Simulation summary

Task: estimate the PBE+D3(BJ) result for a two-dimensional crystal of platinum disulphide (PtS2) (bilayer, parallel stacking, S over S).
Answer: binding energy of the two layers 0.268 J/m²

Q: What does PET-OMat-S (machine-learned potential) give for Cu3Ir2Ni3 (P2/m, #10) ((1,1) superlattice)?
A: The bulk modulus is 203 GPa.

Task: estimate the PBE+D3(BJ) result for a two-dimensional crystal of ordered InSe0.5S0.5 (bilayer, parallel stacking, S above a hollow site) (remark: doubtful).
Answer: ionization energy 5.7 eV

Q: What does PBEsol+D3(BJ) give for a two-dimensional crystal of Al2CuS4 (parallel bilayer, S-on-Cu stacking) (remark: doubtful)?
A: The work function is 6.6 eV.

Q: What does DFT (PBE) give for ClLaTe (Pnma, #62)?
A: The lattice constant a is 8.015 Å, the lattice constant b is 4.533 Å, the lattice constant c is 9.478 Å, the density is 5.824 g/cm³, the mean distance to the nearest neighbour is 3.118 Å and the mean distance from Cl to its 12 nearest neighbours is 3.432 Å.
In the lab, it shows a = 7.952, b = 4.508, c = 9.404 Å (X-ray diffraction, on the paper's own axes).

Q: What does LDA+U give for Cu2ScGaO4 (P-3m1) (1 + 1 superlattice)?
A: The volume is 11 Å³/atom.

Task: estimate the PBE+D3(BJ) result for a two-dimensional crystal of SbScSeTe2 (double layer, 180° relative rotation, Se over a deeper Te site).
Answer: calculated band gap 0.3 eV

Task: estimate the PW91 result for epsilon-Ti2N (P42/mnm).
Answer: calculated band gap 0.0 eV

Q: What does DFT (PBE) give for ordered Sc0.5Ga0.5N (P4/mmm, #123)?
A: The lattice constant a is 3.120 Å, the lattice constant c is 4.451 Å, the density is 5.467 g/cm³, the mean distance to the nearest neighbour is 2.206 Å and the mean distance from Ga to its 6 nearest neighbours is 2.213 Å.

Task: estimate the DFT-LDA result for a two-dimensional crystal of ordered In0.5Ga0.5Se0.5Te0.5 (parallel bilayer, Se-on-Te stacking) (remark: doubtful).
Answer: ionization energy 4.7 eV

Q: What does r2SCAN+D3(BJ) give for HgAl2S4 (I-4) (remark: doubtful: it includes the strain energy of another functional's geometry)?
A: The energy of formation is -1.1 eV/atom.

Task: estimate the DFT-LDA result for a two-dimensional crystal of tantalum(IV) selenide (TaSe2) (180°-twisted bilayer, Se-on-Se stacking).
Answer: density of states within about 0.2 eV of the Fermi level 0.818 states/eV per atom

Task: estimate the MACE-MPA-0 (machine-learned potential) result for AgCu2In (P4/mmm).
Answer: energy of formation 0.0 eV/atom

Q: What does MACE-MPA-0 (machine-learned potential) give for As2Sc2Se2Zr (Pmmm, #47)?
A: The shear modulus (Hill average) is 46.17 GPa, the Young's modulus (Hill average) is 115.1 GPa, the highest zone-centre vibration of the computed cell is 246.1 cm⁻¹, the Poisson's ratio (Hill average) is 0.247, the longitudinal speed of sound in a polycrystal is 5.176 km/s and the transverse speed of sound in a polycrystal is 3.001 km/s.

Task: estimate the vdW-DF-C09 result for Heusler Ag2LiSn.
Answer: density of states within about 0.4 eV of the Fermi level 0.225 states/eV per atom

Q: What does DFT (r2SCAN) give for MgOS (R3m, #160)?
A: The calculated band gap is 0.0 eV.

Q: What does DFT (PBEsol) give for CrN3NbTi (P-3m1, #164)?
A: The lattice constant a is 3.006 Å, the lattice constant c is 14.49 Å, the density is 6.879 g/cm³, the mean distance to the nearest neighbour is 2.088 Å and the mean distance from Nb to its 6 nearest neighbours is 2.175 Å.

Q: What does DFT-LDA give for MoSTe (P6_3mc, #186)?
A: The calculated band gap is 0.3 eV.

Task: estimate the DFT (PBEsol) result for ordered Al0.5Ga0.5P0.5As0.25Sb0.25 (Cm, #8) ((2,2) superlattice) (remark: doubtful).
Answer: mean electron mass 0.14 m_e

Q: What does DFT (PBE) give for RuPd (R-3m) (2 + 2 superlattice)?
A: The density of states within about 0.4 eV of the Fermi level is 1.090 states/eV per atom, the Drude plasma energy (mean over directions) is 6.741 eV, the Drude plasma energy (in the basal plane) is 7.522 eV, the Drude plasma energy (along c) is 4.812 eV, the resistivity times mean free path, ρλ (mean over directions) is 6.017 10⁻¹⁶ Ω m² and the resistivity times mean free path, ρλ (in the basal plane) is 4.761 10⁻¹⁶ Ω m².

Q: What does EAM (force field) give for CoCuNi2 (P3m1, #156)?
A: The volume is 11 Å³/atom.

Task: estimate the DFT (PBE) result for Mo2NbTi (C2/m, #12).
Answer: density of states within about 0.4 eV of the Fermi level 1.045 states/eV per atom

Task: estimate the HSE06@PBE result for a two-dimensional crystal of molybdenum(IV) selenide (MoSe2) (180°-twisted bilayer, Se-on-Se stacking).
Answer: calculated band gap 1.9 eV

Task: estimate the r2SCAN+D3(BJ) result for a two-dimensional crystal of ordered In0.5Ga0.5S (remark: doubtful: it includes the strain energy of another functional's geometry).
Answer: energy of formation -0.7 eV/atom